DFT (PBE) run on rhombohedral ordered Ga0.4Al0.6As0.8Sb0.2 (No. 160) finished: average volume per atom = 24.8 Å³ per atom
HSEsol run on RbSbF6 (R-3), (11-20) surface, 7.7 Å film finished: ionization energy = 11.51 eV
DFT (r2SCAN) run on orthorhombic Ga5NP3As (No. 44), (100) surface plane, film thickness 5.6 Å finished: ionization energy = 5.03 eV
DFT (PBE) run on monoclinic InGaO3 (No. 12), (001) surface plane, film thickness 5.9 Å finished: ionization energy = 6.69 eV
DFT-LDA run on orthorhombic CoNi2Si6 (No. 71), (100) surface plane, film thickness 5.7 Å finished: work function Φ = 5.06 eV
PBE0@PBE run on 4H-SnS2 (P63mc), sheet, 4 layers (remark: doubtful) finished: EA = 4.80 eV [experiment: SnS2 (P-3m1): electron affinity = 4.2 eV]
PBE+D3(BJ) run on ordered Ba0.75Sr0.25FI, nanosheet (remark: doubtful: it includes the strain energy of another functional's geometry) finished: mixing energy relative to isostructural SrFI and BaFI sheets = 7.862 meV atom⁻¹
DFT (PBEsol) run on monoclinic ordered Sn0.25Si0.75O2 (No. 5), V_Si[0] defect (site 2 of 2), 24-atom simulation cell finished: total spin moment per cell = 4 Bohr magnetons, maximum local spin moment = 0.755 Bohr magnetons
DFT (PBE) run on monoclinic ordered Cs1.5K0.5AgBi (No. 6) finished: longitudinal wave speed c_L in a polycrystal = 1.935 km/s, isotropic aggregate V_S = 0.986 km/s, θ_D^el = 93.18 K
rigid-ion Morse (force field) run on cubic perovskite SrTiO3 finished: average volume per atom = 12.1 Å³ per atom [experiment: volume = 11.91 Å³/atom (diffraction)]
DFT (PBEsol) run on KMgAs (P63mc), (11-20) surface, 4.5 Å film finished: EA = 1.97 eV
WC run on MnPtSe2S2, sheet finished: EA = 5.24 eV
MACE-MPA-0 (machine-learned potential) run on tetragonal ordered Hf0.5Zr0.5Se2 (No. 119) finished: average volume per atom = 27.5 Å³ per atom
DFT (r2SCAN) run on monoclinic Pt2ZnCoO4 (No. 10), P_O defect (next to 1 Co, 1 Pt and 2 Zn), 1 out of 16 (remark: doubtful: it includes the strain energy of another functional's geometry) finished: substitution energy = 3.70 eV
hybrid DFT (HSE06) run on MgZn3O4 (P3m1) finished: calculated largest spacing between adjacent energy levels near the Fermi level = 2.755 eV, calculated HOMO-LUMO energy gap ΔE_HL = 2.755 eV [experiment: MgZn3O4 (alloy, P63mc): band gap = 3.83 eV (film, optical absorption)]
DFT (PBEsol) run on B20 RhSn, (001) surface plane, film thickness 7.7 Å finished: work function Φ = 4.51 eV
DFT-LDA run on NbMoSe4 (Pmma), sheet, 2 layers finished: DOS near E_F (about ±0.2 eV) = 0.684 states/eV per atom
DFT (PBE) run on orthorhombic TaW2MoSe8 (No. 25) (remark: doubtful) finished: DOS near E_F (about ±0.4 eV) = 0.256 states/eV per atom
r2SCAN+rVV10 run on orthorhombic ordered Hf0.25Zr0.75O2 (No. 21) finished: calculated band-gap energy = 4.59 eV
DFT (PBEsol) run on MgSiO3 (C2/m), (100) surface, 5.2 Å film finished: surface formation energy = 1.08 J m⁻²
PET-OMat-S (machine-learned potential) run on orthorhombic Ti3CoPt2GeSi2 (No. 38) finished: average volume per atom = 14.7 Å³ per atom
DFT (PBEsol) run on monoclinic TiNbSi4 (No. 5) finished: DOS near E_F (about ±0.4 eV) = 0.399 states/eV per atom
rSCAN run on 3C-GaP, (110) surface plane, film thickness 5.8 Å finished: calculated minimum direct band gap = 1.073 eV [experiment: bulk GaP (F-43m): smallest direct gap = 2.74 eV]
DFT (r2SCAN) run on hexagonal KCaCO3F (No. 187), (11-20) surface plane, film thickness 12.9 Å finished: ionization energy = 6.05 eV